Computed values

Crystal	Space group	Case	Theory	Remark	Result	observed
GaMoO4F	P4/nmm	at 4 GPa	r2SCAN	-	lowest zone-center optical phonon frequency (negative if imaginary) -113.9 1/cm	-
tetragonal ordered GaP0.4Sb0.6	I-4m2, tetragonal	lattice parameters set to Al5P2Sb3 values	HISS	-	calculated VBM–CBM gap 1.06 eV	GaP0.4Sb0.6 (alloy, zinc blende, F-43m): band gap = 1.04 eV (film, 300 K, spectroscopic ellipsometry)
monoclinic ScSbS2	C2/c, monoclinic	-	SevenNet-0 (machine-learned potential)	-	E_form -1.22 eV per atom	-
rhombohedral W-Al compound WAl5	R32, rhombohedral	ε = +3.6% along [1-100], all other strain components zero	PBEsol	-	density of states within about 0.2 eV of the Fermi energy 0.260 states/eV per atom; E_strain 12.32 meV per atom; uniaxial stress (+ tensile, − compressive) 6.801 GPa	-
triclinic SrAg2SiSSe3	P1, triclinic	-	MACE-MPA-0 (machine-learned potential)	-	arithmetic mean of the Voigt and Reuss shear moduli 13.61 GPa; E_Hill 36.30 GPa; Poisson's ratio (Hill) 0.334; longitudinal acoustic velocity (polycrystalline average) 3.272 km/s; vt (polycrystal) 1.633 km/s; Debye temperature ΘD from the average sound velocity 188.0 K	-
hexagonal niobium monoselenide	P6_3/mmc, hexagonal	-	r2SCAN+SOC	-	mean atomic volume 18.0 A^3/atom	-
MnCdZnO3	P-3m1	-	HSE06	not the ground state	mean atomic volume 11.2 A^3/atom	-
hexagonal yttrium fluoroselenide	P6_3/mmc, hexagonal	-	DD-r2SCANH	-	calculated VBM–CBM gap 3.13 eV	-
rhombohedral SrCaPBr	R3m, rhombohedral	-	mBEEF	-	E_form -1.80 eV per atom	-
trigonal Co2CdGe2 (cobalt cadmium germanide)	P-3m1, trigonal	-	HSE06	-	density of states within about 0.2 eV of the Fermi energy 0.512 states/eV per atom; C11 99.26 GPa; C12 25.07 GPa; C13 169.6 GPa; C33 268.4 GPa; C44 24.43 GPa	-
tetragonal AgAuZnGeTe4	I-4, tetragonal	-	r2SCAN0	-	calculated smallest valence-to-conduction band gap at the same k-point 1.392 eV	-
cubic barium hexafluorozirconate	Fm-3m, cubic	lattice parameters set to SrZrF6 values	GW (G₀W₀@r2SCAN)	-	calculated VBM–CBM gap 10.69 eV	-
rhombohedral Ba-Cu-Zn-In compound BaCuZnIn	R3m, rhombohedral	-	PBEsol	without LO-TO splitting	highest phonon wavenumber at q = 0 (without LO–TO splitting) 180 1/cm	-
paramontroseite VO2	Pnma	-2% biaxial strain in the (001) plane	PBEsol	-	mean atomic volume 10.2 A^3/atom	unstrained VO2 (Pnma): volume = 11.21 Å³/atom (diffraction)
tetragonal Sr2PtH4 (strontium platinum hydride)	I4/mmm, tetragonal	-	BEEF-vdW	-	mean atomic volume 15.4 A^3/atom	-
triclinic Na3InI2Cl4	P-1, triclinic	+3% (001) biaxial strain	TASK	-	calculated VBM–CBM gap 3.34 eV	-